Simulation summary

Q: What does HSE06 give for the lithium aluminum selenide(010) surface (Pna2<sub>1</sub>, orthorhombic) (12.4 Å thick)?
A: The calculated bandgap is 3.98 eV.
Experiment gives bulk LiAlSe2 (Pna21) a band gap of 3.6 eV (powder, optical band gap).

Q: What does HISS give for Sc2MnNiO6 (P21/c) (remark: not the ground state)?
A: The calculated bandgap is 3.88 eV.

Q: What does HSE06 give for the (110) surface of Sr2PdAg (Fm-3m) (7.9 Å film)?
A: The calculated bandgap is 0.00 eV.

Task: estimate the rev-vdW-DF2 result for Sn<sub>2</sub>Si<sub>7</sub>C (R3m, rhombohedral).
Answer: calculated bandgap 0.00 eV

Q: What does HISS give for HfTaSb2 (P21)?
A: The calculated bandgap is 0.00 eV.

Q: What does PBEsol+SOC give for a slab cut parallel to the (110) plane of Co<sub>2</sub>Pt (around 7 Å thick, {100} surface in the parent cubic setting)?
A: The calculated bandgap is 0.00 eV.

Task: estimate the HSE06+D3 result for AlSiS<sub>3</sub> (P-31m, trigonal).
Answer: calculated bandgap 3.30 eV

Q: What does HSE06 give for Gd2Tl (P63/mmc)?
A: The calculated bandgap is 0.00 eV.

Q: What does r2SCAN give for the (110) surface of ScAuCuGa (F-43m) (8.9 Å film)?
A: The calculated bandgap is 0.00 eV.

Q: What does r2SCAN+D3(BJ)-ATM give for the MgCdZn<sub>2</sub>Te<sub>4</sub>(11-20) surface (R3m, rhombohedral) (8.8 Å thick)?
A: The calculated bandgap is 2.29 eV.

Task: estimate the r2SCAN+SOC result for RuInPb (Imma).
Answer: calculated bandgap 0.00 eV

Task: estimate the PBEsol result for LaY<sub>2</sub>Lu<sub>3</sub>N<sub>6</sub> (C2/m, monoclinic).
Answer: calculated bandgap 0.00 eV

Q: What does HSE06 give for ScHfCoZn (P4mm)?
A: The calculated bandgap is 0.00 eV.

Q: What does HISS give for Sc4C2F (R-3m)?
A: The calculated bandgap is 0.00 eV.

Task: estimate the HSE06 result for the BaIr<sub>2</sub>PdGa<sub>4</sub>(11-20) surface (R-3m, rhombohedral) (4.3 Å thick).
Answer: calculated bandgap 0.00 eV

Task: estimate the r2SCAN result for SrMg2Al2N4 (Cm).
Answer: calculated bandgap 3.11 eV

Task: estimate the HSE06 result for the Y<sub>4</sub>AgZn(110) surface (P4/mmm, tetragonal) (12.5 Å thick).
Answer: calculated bandgap 0.00 eV

Task: estimate the TM result for Al<sub>2</sub>GeO<sub>5</sub> (Cmcm, orthorhombic).
Answer: calculated bandgap 4.30 eV

Q: What does HSE06 give for CsAgS3 (C2/c)?
A: The calculated bandgap is 2.21 eV.

Task: estimate the r2SCAN result for Li2BeGe (Imm2).
Answer: calculated bandgap 0.41 eV

Q: What does HSE06 give for the orthorhombic bismuth vanadate(010) surface (5.9 Å thick)?
A: The calculated bandgap is 4.18 eV.

Task: estimate the LAK result for the ScAgSe<sub>2</sub>(10-10) surface (P-3m1, trigonal) (6.7 Å thick).
Answer: calculated bandgap 1.78 eV

Q: What does HSE06 give for the cesium hydrosulfide(101) surface (I4/m, tetragonal) (6.0 Å thick)?
A: The calculated bandgap is 4.10 eV.

Q: What does HSE06 give for the beta-LiSn(001) surface (17.1 Å thick)?
A: The calculated bandgap is 0.00 eV.
As measured, bulk LiSn (P2/m) has a band gap of 0 eV (metallic, no gap).

Q: What does HSE06 give for a slab cut parallel to the (010) plane of Sr<sub>4</sub>RhAg (ca. 14 Å thick, in the ordered crystal's own setting)?
A: The calculated bandgap is 0.00 eV.

Task: estimate the HISS result for barium trisulfide (Aea2, orthorhombic).
Answer: calculated bandgap 2.65 eV
In the lab, BaS3 (P-421m) shows a band gap of 2.51 eV (nanostructure, diffuse reflectance).

Task: estimate the HSEsol result for the (100) surface of α-V2O5 (Pmmn) (3.5 Å film).
Answer: calculated bandgap 4.03 eV
Experiment gives bulk V2O5 (Pmmn) an optical gap of 2.31 eV (powder, diffuse reflectance).

Q: What does PBEsol give for the Zr<sub>3</sub>Nb<sub>2</sub>N<sub>5</sub>(100) surface (C2/m, monoclinic) (9.2 Å thick)?
A: The calculated bandgap is 0.00 eV.

Task: estimate the PBEsol result for the beta-cobalt pyroarsenate(110) surface (9.9 Å thick) (remark: doubtful: the gap is so narrow that the bands may be crossed or inverted).
Answer: calculated bandgap 0.04 eV

Q: What does HSE06 give for a slab cut parallel to the (001) plane of Ra<sub>2</sub>AuO<sub>3</sub> (slab thickness of about 13 Å, indexed in the ordered cell, Ra atoms nearest the surface replaced with Ba)?
A: The calculated bandgap is 0.00 eV.

Task: estimate the HSE06 result for HfTiFe<sub>2</sub>Ir<sub>2</sub>Ga<sub>2</sub> (P-4m2, tetragonal).
Answer: calculated bandgap 1.25 eV

Task: estimate the r2SCAN result for the AlBAs<sub>2</sub>(11-20) surface (R3m, rhombohedral) (3.7 Å thick).
Answer: calculated bandgap 1.33 eV